Calculated properties

PET-OMat-S (machine-learned potential) run on monoclinic PdMoSi2 (space group P21, No. 4) finished: min. optical phonon freq. at Γ (imag. as negative) = 106.4 1/cm
DFT (PBE) run on monoclinic ZrHfO4 (space group C2/m, No. 12) finished: average electron effective mass = 0.90 m₀
HSE06 hybrid DFT run on CuBr, two-dimensional crystal finished: calculated E_gap = 3.24 eV
HSE06@PBE run on tetragonal ZnAg2GeS4 (space group I-4, No. 82), (001) biaxial strain, ε_∥ = +1.5%, ε_⊥ = 0 finished: calculated E_gap = 1.99 eV; vs experiment: unstrained ZnAg2GeS4 (tetragonal, I-42m): band gap 2.5 eV
PBE+D3(BJ) run on tetragonal GaCuS2 (space group P4/mmm, No. 123), -2.4% uniaxial deformation along [001] (remark: without LO-TO splitting) finished: ω_max(Γ) = 373 1/cm; vs experiment: unstrained GaCuS2 (chalcopyrite, I-42d): highest zone-centre phonon 372 cm⁻¹ (Raman spectroscopy)
DFT (PBEsol) run on HfTiO4 (space group I-4m2), -2.4% biaxial strain in the (001) plane, other dimensions held finished: calculated E_gap = 2.43 eV; vs experiment: HfTiO4 (orthorhombic, Pbcn): optical gap 3.42 eV (nanostructure, nanocrystalline sputtered film, allowed indirect transition, optical transmission)
r2SCAN meta-GGA run on cubic CdKF3 (space group Pm-3m, No. 221) finished: longitudinal wave speed c_L in a polycrystal = 4.879 km s⁻¹, transverse elastic wave velocity in the polycrystal = 2.417 km s⁻¹, Θ_D (elastic) = 314.9 K
DFT (PBE) run on rhombohedral Al5P3As2 (space group R3m, No. 160) finished: average electron effective mass = 0.33 m₀
DFT-LDA run on cubic Al (space group Fm-3m, No. 225), (110) in-plane biaxial strain of -3.6% (remark: doubtful: it includes the strain energy of another functional's geometry) finished: ΔE vs. the undeformed cell = 3.531 meV per atom
DFT (PBE) run on cubic MgRbF3 (space group Pm-3m, No. 221), lattice parameters set to CsMgF3 values finished: static ε_r = 9.1
SevenNet-l3i5 (machine-learned potential) run on LiInSe2 (space group P-4m2) finished: ΔH_f = -0.88 eV per atom
HSEsol run on CuPt-ordered Ga2PAs, lattice parameters set to Al2PAs values finished: calculated E_gap = 1.75 eV; vs experiment: unstrained Ga2PAs (alloy, F-43m): band gap 2.0 eV (300 K)
DFT (PBEsol) run on cubic AlCr4S8 (space group F-43m, No. 216) finished: volume per atom = 15.4 Å³ per atom
TPSS run on orthorhombic MoW2NbSe8 (space group Imm2, No. 44) (remark: doubtful) finished: electronic DOS in a window of about ±0.4 eV centered on the Fermi energy = 0.279 states/eV per atom
DFT (PBE) run on rhombohedral Al5Ga2P2As5 (space group R3m, No. 160), -3% uniaxial deformation along [1-100] finished: average electron effective mass = 0.40 m₀
PET-OMAD-S (machine-learned potential) run on SnGeSi8 (space group R3m), -0.75% biaxial strain in the (0001) plane finished: ΔE vs. the undeformed cell = 1.253 meV per atom, avg. in-plane stress (+ = tension) = -1.264 GPa